{"compound": "monoclinic WMgYNaO6", "space_group": "P2_1", "method": "DFT-r2SCAN", "volume [Å³ per atom]": 11.4}
{"compound": "calcite-type VBO3", "space_group": "R-3c", "method": "r2SCAN+U+rVV10", "computed least direct gap [eV]": 1.19}
{"compound": "KRu4O8", "space_group": "I4/m", "method": "DFT-r2SCAN", "energy of formation [eV per atom]": -1.26}
{"compound": "La2Bi4O9", "space_group": "C2", "method": "r2SCANh", "volume [Å³ per atom]": 16.8}
{"compound": "ZnO", "space_group": "F-43m", "method": "r2SCAN+rVV10", "static permittivity": 9.1, "experimental value": "ZnO (P63mc): static permittivity = 9.26"}
{"compound": "rhombohedral Zn17Y2", "space_group": "R-3m", "method": "DFT-r2SCAN", "density [g/cm³]": 7.28, "energy above competing phases [meV/atom]": -11, "cohesive energy [eV/atom]": 2.03, "states at Fermi level [per eV per atom]": 0.21}
{"compound": "tetragonal BiAl2P", "space_group": "I-42d", "method": "AMSET without the carriers' screening of phonons (r2SCAN's bands fitted to HSE06's, with spin-orbit coupling)", "share of polar phonons in the pure crystal's scattering of electrons at 900 K [%]": 87, "ratio of the best axis's peak power factor with electrons at 900 K by AMSET to the worst axis's at that doping": 2.8, "peak power factor with electrons at 900 K by AMSET along the best axis [μW/(cm K²)]": 51.0, "conductivity with 10¹⁹ electrons per cm³ at 900 K by AMSET [S/cm]": 96, "mobility with 10¹⁹ electrons per cm³ at 900 K by AMSET [cm²/(V s)]": 60}
{"compound": "rhombohedral W5Ta2", "space_group": "R-3m", "method": "r2SCAN, from the optical spectrum", "plasma energy of the free electrons [eV]": 6.24}
{"compound": "Cs3Au6Tl5", "space_group": "Immm", "method": "DFT-r2SCAN", "ratio of the second-greatest to the greatest of the three principal plasma energies": 0.67, "share of sunlight that a flat surface absorbs [%]": 47, "transmittance of daylight through a film 10 nm thick [%]": 28, "plasmonic quality −ε1/ε2 at 633 nm": 0.00, "reflectance at 633 nm [%]": 52, "contrast of the reflectance between polarisations at 633 nm [points]": 12}
{"compound": "Zn3SeS2", "space_group": "Cc", "method": "DFT-r2SCAN", "lattice thermal conductivity along a at 300 K by the Boltzmann equation in r2SCAN [W/(m K)]": 18.89, "lattice thermal conductivity along b at 300 K by the Boltzmann equation in r2SCAN [W/(m K)]": 16.52, "lattice thermal conductivity along c at 300 K by the Boltzmann equation in r2SCAN [W/(m K)]": 18.71, "free path beyond which half of the heat is carried at 300 K by the Boltzmann equation in r2SCAN [nm]": 223.0, "mean lattice thermal conductivity with one isotope of each element at 300 K by the Boltzmann equation in r2SCAN [W/(m K)]": 18.80, "share of the heat-carrying phonons' scattering that is by four-phonon collisions at 300 K by the Boltzmann equation in r2SCAN [%]": 15.0}
{"compound": "tetragonal MoCr2O6", "space_group": "P4_2/mnm", "system": "temperature: 300", "method": "Boltzmann equation in r2SCAN+U", "remark": "without scattering by spins", "mean lattice thermal conductivity in r2SCAN+U at 300 K [W/(m K)]": 23.3, "lattice thermal conductivity in its worst direction at 300 K by the Boltzmann equation in r2SCAN+U [W/(m K)]": 22.47, "ratio of the best direction's lattice thermal conductivity to the worst's at 300 K by the Boltzmann equation in r2SCAN+U": 1.11}
{"compound": "tetragonal BiIn2P", "space_group": "I-42d", "method": "Boltzmann equation in r2SCAN+rVV10", "share of the lattice thermal conductivity that is tunnelling between modes at 300 K by the Boltzmann equation in r2SCAN [%]": 1.29, "mean width of the phonons, as a share of their frequency, at 300 K by the Boltzmann equation in r2SCAN [%]": 0.83}
{"compound": "Ca2Pd2Al", "space_group": "C2/c", "method": "DFT-r2SCAN", "volume [Å³ per atom]": 21.6}
{"compound": "triclinic Cr2Ag5F12", "space_group": "P-1", "method": "DFT-r2SCAN", "net moment [μB per atom]": 0.26}
{"compound": "monoclinic AgLiCl4", "space_group": "C2/c", "system": "(1 1 1) surface", "method": "r2SCAN+rVV10", "remark": "may be polar", "surface energy [J/m²]": 0.28}
{"compound": "BeGeP2", "space_group": "I-42d", "method": "r2SCAN, Reuss's bound at 300 K", "Reuss bulk modulus at 300 K by r2SCAN [GPa]": 88.4}
{"compound": "tetragonal ZnNi3La2Si4", "space_group": "P-4m2", "method": "DFT-r2SCAN", "ratio of the second-greatest to the greatest of the three principal plasma energies": 1, "share of sunlight that a flat surface absorbs [%]": 46, "transmittance of daylight through a film 10 nm thick [%]": 32, "plasmonic quality −ε1/ε2 at 633 nm": 0.00, "reflectance at 633 nm [%]": 46, "contrast of the reflectance between polarisations at 633 nm [points]": 7}
{"compound": "rhombohedral Ti3MnSe6", "space_group": "R-3", "system": "(11-20) surface", "method": "DFT-r2SCAN", "work function [eV]": 5.09}
{"compound": "orthorhombic In2Rb3As2", "space_group": "Immm", "system": "(0 1 3) surface", "method": "r2SCAN+rVV10", "work function [eV]": 2.36}
{"compound": "rhombohedral GaSc3O6", "space_group": "R-3", "method": "Boltzmann equation in the hybrid HSE06", "share of the lattice thermal conductivity that is tunnelling between modes at 300 K by the Boltzmann equation in HSE06 [%]": 7.00, "ratio of the best direction's lattice thermal conductivity to the worst's at 300 K by the Boltzmann equation in HSE06": 1.08, "lattice thermal conductivity in its worst direction at 300 K by the Boltzmann equation in HSE06 [W/(m K)]": 11.68, "mean width of the phonons, as a share of their frequency, at 300 K by the Boltzmann equation in HSE06 [%]": 1.60, "mean lattice thermal conductivity in HSE06 at 300 K [W/(m K)]": 12.3}
{"compound": "ZnScGaO4", "space_group": "P2/m", "method": "a symmetry test for piezoelectricity", "largest harvesting figure e31,f²/ε [GPa]": 0.0, "hydrostatic piezoelectric coefficient [pC/N]": 0.0, "largest piezoelectric shear coefficient [pC/N]": 0.0, "largest coupling of a shear thickness vibration [%]": 0.0}
{"compound": "hexagonal AlPtHf", "space_group": "P-62m", "system": "(11-20) surface", "method": "DFT-r2SCAN", "surface energy [J/m²]": 2.00}
{"compound": "monoclinic Nb2FeMg2O8", "space_group": "C2/c", "method": "r2SCAN+U", "free path beyond which half of the heat is carried at 300 K by the Boltzmann equation in r2SCAN+U [nm]": 21.5, "share of the heat-carrying phonons' scattering that is by four-phonon collisions at 300 K by the Boltzmann equation in r2SCAN+U [%]": 5.0}
{"compound": "cubic In2CdSe2S2", "space_group": "F-43m", "system": "(1 0 0) surface", "method": "r2SCAN+rVV10", "surface energy [J/m²]": 0.53}
{"compound": "TlAsO2", "space_group": "Pbcm", "method": "r2SCAN+rVV10", "net moment [μB per atom]": 0.00}
{"compound": "orthorhombic Ca2Ge", "method": "r2SCAN+rVV10", "computed band gap [eV]": 0.56}
{"compound": "Heusler AlTiFe2", "method": "DFT-r2SCAN", "largest atomic moment [μB]": 1.88, "magnetisation [T]": 0.27, "size of the spin polarisation at Fermi level [%]": 67, "lead of parallel spins over the best other order [meV per magnetic atom]": 64, "experimental value": "AlTiFe2 (phase not stated): saturation moment per atom = 0.0275 μB (4.2 K)"}
{"compound": "Ni", "space_group": "Fm-3m", "method": "DFT-r2SCAN", "largest atomic moment [μB]": 0.81, "magnetisation [T]": 0.82, "size of the spin polarisation at Fermi level [%]": 76, "lead of parallel spins over the best other order [meV per magnetic atom]": 92, "experimental value": "ordered moment = 0.6 μB (for Ni, reduced to saturation at 0 K), saturation magnetisation = 0.609 T (300 K)"}
{"compound": "η-phase (Ni2Nb3Si)", "method": "DFT-r2SCAN", "energy of formation [eV per atom]": -0.42}
{"compound": "trigonal AlNbTiC", "space_group": "P-3m1", "method": "r2SCAN, for the best-conducting or the mean polarisation", "remark": "above a zero of ε1 at 0.88 eV that is too damped to count", "energy of the lowest plasmon for the best-conducting or the mean polarisation [eV]": 17.90}
{"compound": "orthorhombic MgFeAl6Si2O18B2", "space_group": "Pmc2_1", "method": "r2SCAN+U", "energy of formation [eV per atom]": -3.11}
{"compound": "trigonal Al3Au2", "space_group": "P-3m1", "system": "(01-11) surface", "method": "DFT-r2SCAN", "work function [eV]": 4.36}